formula; space group; case; theory; remark; theoretical band gap [eV]; measured
Al1 As1 In2 P2; #156; biaxial ε∥ = +1%, (0001) plane; r2SCAN; -; 1.39; -
Mg1 Pb2 S1 Se2; #44; +1.5% [100] uniaxial strain; PBEsol; -; 0.53; -
MgSnSe2; P3m1; -; HSE06; -; 1.77; -
Ge1 Si2; #141; +2% [100] uniaxial strain; TASK; -; 0.70; -
Al1 Ga3 Sb4; #38; -; PBEsol; -; 0.17; -
Cu2CdSnS2Te2; Fmm2; at 1 GPa; v2-sregTM; -; 0.00; -
Cr1 Mo3 V4; #69; -; HISS; -; 0.00; -
TiAuZn4; P6/mmm; on the lattice of ZrAuZn4; rMS-RPBEl; doubtful: the cell isn't fully relaxed; 0.00; -
LiAlSe₂ (lithium aluminum selenide); #164; -; r2SCAN; -; 2.33; LiAlSe2 (Pna21): band gap = 3.6 eV (powder, optical band gap)
Al3 Bi1 In1 P3; #156; pressure: 4.5 GPa; HSE06; doubtful; 0.25; -
Au1 C2 Nb4 Zn1; #187; at the lattice parameters of Nb₄AuAlC₂; r2SCAN; -; 0.00; -
Pb3 S4 Se1 Sn2; #160; biaxial ε∥ = +0.8%, (0001) plane; HLE17; -; 0.81; -
Cu2 O2 Sr1; #141; +1% [001] uniaxial strain; HSE06; -; 3.18; unstrained Cu2 O2 Sr1 (tetragonal, I41/amd): band gap = 3.3 eV (direct)
Mg3RhCd2; P4/mmm; -; HSE03; -; 0.00; -
Al1 Ga1 N1 P1; #1; -; mBEEF; -; 0.00; -
Au1 Br1 Cs2; #63; at the lattice parameters of Cs₂AuCl; HSE06; -; 1.11; -
InGaV2O8; C2/m; -; PBEsol+DMFT; -; 3.87; -
Mg5 Y1; #65; under +2.4% shear between [001] and [100]; HSE06; -; 0.00; -
1T-platinum diselenide; #164; +1% [112̄0] uniaxial strain; HSE06+D3(BJ); doubtful: it relaxed to a cell whose proportions differ from the given one's by over 8%; 0.00; PtSe2 (1T, P-3m1): band gap = 0.62 eV (film, bilayer, scanning tunneling spectroscopy)
Ga1 In2 N4 Y1; #6; -; GW (G₀W₀@PBEsol); -; 1.39; -
ZnPd2Cu; Fm-3m; on the lattice of MgPd2Cu; HISS+SOC; -; 0.00; -
Al1 Ga1 N2; #160; pressure: 2 GPa; DD-r2SCANH; -; 4.71; -
Ge3 Rh1 Y1; #107; -; HSE06; -; 0.00; -
B1 Ga2 In1 P4; #160; under biaxial strain of +1% in the (0001) plane, other dimensions fixed; GW (G₀W₀@HSE06); -; 1.05; -
Mo1 Nb1 Ni1 Ta1; #216; at the lattice parameters of TaNbMoRh; MS2; -; 0.00; -
Mg4 S1 Se3; #8; -; revM11; -; 8.51; -
Ta2 Ti1 W1; #5; -; HSE06; -; 0.00; -
Co1 Mo1 W2; #40; -; LDA; -; 0.00; -
Ag1 Pt1 Zr1; #107; -; OFR2; -; 0.00; -
Ag1 Al1 C4 N4; #215; -; HSE06; -; 5.50; -
wolframite-type nickel molybdate; -; under biaxial strain of +2% in the (010) plane, other dimensions fixed; HSE12s; not the ground state; 3.89; unstrained NiMoO4 (P2/c): band gap = 1.7 eV (polycrystal, 295 K, optical reflectance edge)
Ga1 Ge1 S1; #12; -; r2SCAN0; doubtful; 1.46; -